Calculated properties

Sc4AlN5 (I4/m), (110) surface, 19.6 Å film; PBEsol; mean nearest-neighbor separation: 2.119 Å; film thickness t from the outermost nuclear positions: 18.42 Å; minimum atomic pair distance r$_{min}$: 1.980 Å
bcc Fe, (110) slab, 5.9 Å thin film; RPBE; work function φ: 4.7 eV; vs lab value: work function 5.05 eV (bcc, single crystal, (110) face)
SnPtS2Se2 (P2/m), neutral S-on-Se antisite, 24-atom cell, from the pure elements; PBE (remark: doubtful: it includes the strain energy of another functional's geometry); E$_f$: -0.1 eV
stannite-type Cu$_2$CdSnTe$_4$, copper-site palladium (PdCu), 1 out of 8; PBEsol0 (remark: doubtful); total magnetization of the cell: 3 μ_B
orthorhombic NaGe$_2$N$_3$ (Cmc2$_1$); HSE06@PBE; calculated largest spacing between adjacent energy levels near the Fermi level: 3.598 eV; calculated energy of the lowest unoccupied state relative to the highest occupied state: 3.598 eV
orthorhombic Ge$_3$Si$_2$C (Imm2), (100) slab, 7.2 Å thin film; r2SCAN+D3(BJ); D(E) averaged from about 0.2 eV below to about 0.2 eV above E$_F$: 0.168 states/eV per atom
InAs, (110) slab, ~9 Å thick, outermost As replaced by N; PBEsol; electron affinity (EA): 4.7 eV
hexagonal SiO$_2$ (P6$_3$22), silicon-site germanium (GeSi), 1 out of 12; PBEsol; substitutional energy: 3.8 eV
monoclinic Al$_4$AsP$_3$ (Cm); GFN1-xTB (tight binding); longitudinal wave velocity of the polycrystalline aggregate: 6.593 km/s; transverse acoustic velocity v$_T$ in polycrystalline form: 3.640 km/s; Debye characteristic temperature from elastic data: 434.7 K
ScAg, (110) film, about 10 Å thick, with Li for the outermost Sc; r2SCAN+rVV10; calculated VBM–CBM gap: 0.0 eV
hexagonal GeO$_2$ (P6$_3$/mmc); PBE; mass per unit volume: 2.651 g/cm^3; mean nearest-neighbor separation: 1.746 Å; length of lattice vector a: 5.702 Å; cell parameter along the c axis: 9.309 Å; average distance d$_{avg}$ from Ge to the 4 nearest atoms: 1.746 Å; vs lab value: GeO2 (tetragonal, P42/mnm): density 6.239 g/cm³ (298 K)
monoclinic Cu$_2$InAlO$_4$ (C2/m); vdW-DF-C09; calculated lowest direct band-gap energy E$_{dir}$: 1.189 eV
trigonal In$_2$GaSbAs$_2$ (P3m1), neutral antisite arsenic on the antimony sublattice (AsSb), 24-atom host supercell; HSE06; calculated energy of the lowest unoccupied state relative to the highest occupied state: 0.115 eV
cubic CsRbW$_4$O$_{12}$ (F-43m); PBEsol; formation enthalpy: -2.2 eV per atom
rhombohedral MgCd$_2$Zn$_2$S$_5$ (R3m); r2SCAN; length of lattice vector a: 7.948 Å; cell parameter along the c axis: 49.23 Å
rhombohedral Be$_3$ZnS$_2$Te$_2$ (R3m), (11-20) slab, 7.7 Å thin film; vdW-DF-cx; ionisation energy: 5.6 eV
orthorhombic In$_2$Al$_2$P$_3$As (Amm2); HSE06@PBE; calculated largest spacing between adjacent energy levels near the Fermi level: 1.924 eV; calculated energy of the lowest unoccupied state relative to the highest occupied state: 1.924 eV
ScInN2 (P4/mmm), (110) surface, 11.5 Å film; PBEsol; work function φ: 4.0 eV
trigonal AuCu$_2$ (P-3m1), neutral antisite copper on the gold sublattice (CuAu), 27-site supercell, μ_Cu at the Cu-rich limit; PET-OMat-S (machine-learned potential); E$_f$: 0.0 eV
rhombohedral SrPbPI (R3m), freestanding sheet, 1-layer slab; rev-vdW-DF2 (remark: doubtful); electron affinity (EA): 5.2 eV
trigonal CuGaS$_2$ (P3m1), neutral copper-site vacancy (VCu), in-plane strain: -4.5% biaxial, plane: (0001), cell size: 36 atoms, μ$_i$ = μ$_i$(pure element); PET-OMat-S (machine-learned potential); E$_f$: -0.2 eV
alpha-SnO, freestanding sheet, 3L; rev-vdW-DF2; calculated VBM–CBM gap: 0.7 eV; vs lab value: SnO (P4/nmm): optical gap 4.2 eV (nanostructure, 1 layer, electron energy-loss onset)
Th (Fm-3m), (110) surface, 5.3 Å film; r2SCAN; mean nearest-neighbor separation: 3.443 Å; film thickness t from the outermost nuclear positions: 3.398 Å; minimum atomic pair distance r$_{min}$: 3.398 Å
rhombohedral SnSiGe$_2$ (R3m), (11-20) slab, film thickness: 8.3 Å, termination: H; PBE; electron affinity (EA): 3.6 eV